Computed values

With hybrid DFT (HSE06), we obtain for Cs2KAg3O6 (C2/m) a computed min. direct gap of 2.364 eV.

Calculations on PdAgGa2 (P4/mmm) with DFT (r2SCAN) yield a density of 9.354 g/cm³, a nearest-neighbor distance averaged over all atoms of 2.695 Å and a ⟨dNN⟩ (Ag site, 14-fold coordination) of 2.960 Å.

Calculations on Sc2W2BC2 (P1) with hybrid DFT (HSE06) yield a mean atomic volume of 13.3 Å³ per atom.

With SG4, we obtain for Zr2Nb2C3 (C2/m) a DOS near EF (about ±0.2 eV) of 0.311 states/eV per atom.

Calculations on SnGe4Si7 (P3m1) (+3% biaxial strain in the (0001) plane, other dimensions held) with B1WC yield a computed VBM–CBM gap of 0.60 eV.

Calculations on MgCuNiIn (F-43m) with PET-OMat-S (machine-learned potential) yield a mean atomic volume of 15.3 Å³ per atom.

With hybrid DFT (HSE06), we obtain for Ir2PtPd (P4/mmm) (on the lattice of Ir2PtNi) a computed VBM–CBM gap of 0.00 eV.

With SevenNet-0 (machine-learned potential), we obtain for fluorite-type cobalt disilicide a G_Hill of 12.65 GPa, a polycrystalline Young's modulus (Hill) of 36.91 GPa, a second-order elastic constant C11 of 160.4 GPa, a second-order elastic constant C12 of 148.2 GPa, a second-order elastic constant C44 of 20.49 GPa and a Hill-averaged Poisson ratio of 0.460. In the lab, it shows a Young's modulus of 160 GPa, a C11 of 225 GPa (single crystal, 298 K, ultrasonic), a C12 of 138 GPa (single crystal, 298 K, ultrasonic) and a C44 of 84 GPa (single crystal, 298 K, ultrasonic).

Calculations on GeS3 (P2_1/m) (at 1.5 GPa) with DFT (LDA) yield a mean atomic volume of 18.7 Å³ per atom.

Calculations on PdAgCuSe4 (Imma) with MACE-MPA-0 (machine-learned potential) (remark: doubtful: it relaxed to a cell whose proportions differ from the given one's by over 8%; without LO-TO splitting) yield a highest optical phonon frequency at Γ of 208 1/cm.

With PET-OMat-S (machine-learned potential), we obtain for MnTe2 (Pnnm) a formation energy per atom of -0.25 eV/atom. Measurements on MnTe2 (Pa-3) find a formation enthalpy of -125 kJ/mol, or -0.431 eV per atom (at 298 K, from electromotive forces at 300–450 K).

With BEEF-vdW, we obtain for AgAuIn4 (Amm2) (remark: doubtful: it includes the strain energy of another functional's geometry) a formation energy per atom of -0.01 eV/atom.